Computed values

Calculations on B2PBi (R3m) with DFT (PBEsol) (remark: without LO-TO splitting) yield a highest zone-center phonon frequency of 758 cm⁻¹.

Calculations on TiIrCo4 (F-43m) with DFT (r2SCAN) (remark: doubtful; without LO-TO splitting) yield a highest zone-center phonon frequency of 360 cm⁻¹.

Calculations on MgZnSn2O6 (R3) with hybrid DFT (HSE06) (remark: without LO-TO splitting) yield a highest zone-center phonon frequency of 648 cm⁻¹.

Calculations on In (Cmcm) with DFT (PBEsol) (remark: without LO-TO splitting) yield a highest zone-center phonon frequency of 122 cm⁻¹.

Experiment gives unstrained CdO (rocksalt, Fm-3m) a highest zone-centre phonon of 262 cm⁻¹ (infrared measurements). Calculations on B1 CdO (ε_biax = +2.4% in the (001) plane) with DFT (PBEsol) (remark: without LO-TO splitting) yield a highest zone-center phonon frequency of 324 cm⁻¹.

With DFT (r2SCAN), we obtain for HfVSi2O7 (C2) (external pressure of 1.5 GPa) (remark: without LO-TO splitting) a highest zone-center phonon frequency of 1200 cm⁻¹.

With DFT (PBEsol), we obtain for Sn2HfGeN4 (Cm) (+2% [010] uniaxial strain) (remark: without LO-TO splitting) a highest zone-center phonon frequency of 759 cm⁻¹.

With DFT (PBEsol), we obtain for Cu2B2S3Se (C2) (ε_biax = +1% in the (001) plane) (remark: without LO-TO splitting) a highest zone-center phonon frequency of 636 cm⁻¹.